Simulation summary

HfSe5 (space group Cmcm) / optB88-vdW / maximum phonon frequency at Γ (simulation cell): 277.7 1/cm
RbCdYBr5Cl (space group P1), +1% uniaxial strain parallel to [001] / HSE06 / computed band gap: 4.67 eV
BaPdAgCd (space group R3m), at the lattice parameters of BaPdAgIn / WC / D(E) averaged from about 0.2 eV below to about 0.2 eV above EF: 0.447 states/eV per atom / mean Fermi speed: 6.135 10⁵ m/s
TiPt3 (space group I4/mmm) / MACE-MPA-0 (machine-learned potential) / V/N: 15.4 Å^3/atom; vs lab value: TiPt3 (P-3m1): volume = 14.61 Å³/atom (diffraction)
Nb3IrNi2 (space group P4/mmm) / HSE06 / D(E) averaged from about 0.2 eV below to about 0.2 eV above EF: 0.654 states/eV per atom
K2PtTe2 (space group Cmc21) / PBEsol / lowest q = 0 optical phonon frequency ν_opt (minus sign if imaginary): 12.24 1/cm / average electronic part of the relative permittivity: 7.076 / n∞ (orientational average): 2.660
Al3PAs2 (space group P3m1), +1.6% biaxial strain in the (0001) plane / LDA / computed band gap: 1.25 eV
ordered In0.25Ga0.75N (space group Pm) / evGW0@r²SCAN / computed band gap: 2.30 eV; vs lab value: In0.25Ga0.75N (alloy, P63mc): band gap = 2.55 eV (film, 105 nm, 295 K, optical transmission)
SrCa2SnO (space group P4/mmm) / LDA / V/N: 22.4 Å^3/atom
TiAuIn (space group F-43m), +3% biaxial strain in the (001) plane, other dimensions held / HSE06 / computed minimum vertical band gap: 0.948 eV
RbKBaSrBr6 (space group R3), at the lattice parameters of RbKBaSrI6 / r²SCAN / mean nearest-neighbour distance: 3.259 Å / Br-site bond length averaged over the 4 nearest neighbours: 3.514 Å
NaIrF6 (space group R-3) / r²SCAN (remark: doubtful: two programs disagree under PBEsol) / lattice parameter along the a axis: 5.181 Å / unit-cell parameter c: 14.88 Å; vs lab value: a = 5.37, c = 14.7 Å (powder XRD)
Ca6ZrSe8 (space group Fm-3m), +1.2% (111) biaxial strain / r²SCAN / elastic strain energy: 2.129 meV/atom / mean in-plane normal stress in the tension-positive convention: 1.027 GPa
ZrWGeSi3 (space group P4mm) / PBEsol / lowest q = 0 optical phonon frequency ν_opt (minus sign if imaginary): 151.1 1/cm / ρab (phonon-limited, 300 K): 18.78 μΩ·cm / e-ph resistivity at room temperature (I ∥ c): 36.14 μΩ·cm / total EPC strength λ: 0.473 / average distance an electron travels between collisions at room temperature: 9.958 nm
CdCN2 (space group R-3m), +1% biaxial strain in the (0001) plane, other dimensions held / MN12-SX / computed band gap: 3.21 eV
BaOsO3 (space group Pm-3m) / CHGNet 0.3.0 (machine-learned potential) / V/N: 13.4 Å^3/atom
BaEu4Li (space group P4/mmm) / SevenNet-l3i5 (machine-learned potential) (remark: without LO-TO splitting) / highest Γ-point phonon frequency: 219 1/cm
K2PBr5 (space group C2) / rMS-RPBEl / formation enthalpy: -1.00 eV atom⁻¹
SrRhSn (space group P4/nmm) / MACE-MPA-0 (machine-learned potential) (remark: without LO-TO splitting) / highest Γ-point phonon frequency: 164 1/cm
YNi2Ge2 (space group I4/mmm) / AM05 / D(E) averaged from about 0.2 eV below to about 0.2 eV above EF: 0.661 states/eV per atom
InGaPAs (space group Pmm2) / r²SCAN / VRH shear modulus G: 39.63 GPa / Young's modulus E in the Hill approximation: 99.99 GPa / isotropic Poisson ratio (VRH): 0.261 / Vickers hardness (empirical model): 5.985 GPa / speed of sound (longitudinal, polycrystalline): 4.960 km s⁻¹
B5N4P (space group I-4) / PET-OMat-S (machine-learned potential) / VRH shear modulus G: 284.1 GPa / Young's modulus E in the Hill approximation: 642.6 GPa / elastic stiffness c11: 632.4 GPa / elastic stiffness c12: 102.8 GPa / elastic stiffness c13: 136.8 GPa / elastic stiffness c33: 594.9 GPa
Ti3Ag (space group Pm-3n), -1% (001) biaxial strain / r²SCAN / lowest q = 0 optical phonon frequency ν_opt (minus sign if imaginary): 123.6 1/cm
ZrTa2Al4 (space group I4/mmm) / MS-B86bl (remark: doubtful: the average over energy may be far from the value at the Fermi level itself, and can even change the other way) / D(E) averaged from about 0.2 eV below to about 0.2 eV above EF: 0.322 states/eV per atom
BaSrMgP2 (space group Cm) / LDA (remark: doubtful: it includes the strain energy of another functional's geometry) / mixing energy relative to Ba2MgP2 and Sr2MgP2 in the Cmc21 structure: 9.290 meV/atom
Zn2PAt (space group I-42d) / PBEsol (remark: doubtful) / average electronic part of the relative permittivity: 8.672 / n∞ (orientational average): 2.945
TiSi (space group Cmcm) / LDA / D(E) averaged from about 0.2 eV below to about 0.2 eV above EF: 0.364 states/eV per atom / mean Fermi speed: 3.443 10⁵ m/s
Hf2WAl3 (space group R-3m), -1.5% uniaxial strain parallel to [0001] / r²SCAN / lattice parameter along the a axis: 5.279 Å / unit-cell parameter c: 12.90 Å / calculated density: 9.946 g/cm^3 / mean nearest-neighbour distance: 2.773 Å / minimum first-shell distance around W: 2.636 Å / largest W–ligand distance in the first coordination shell: 2.636 Å
Ba3SrAg4P2As2 (space group Cm) / PET-OMat-S (machine-learned potential) / V/N: 26.9 Å^3/atom
Ta5W (space group P-3m1) / vdW-DF3-opt2 / computed band gap: 0.00 eV
PbHgSeTe (space group P-6m2), at the lattice parameters of SnHgSeTe / optB88-vdW (remark: without LO-TO splitting) / highest Γ-point phonon frequency: 144 1/cm
Ti3Si5C8 (space group P3m1) / HISS / computed minimum vertical band gap: 1.730 eV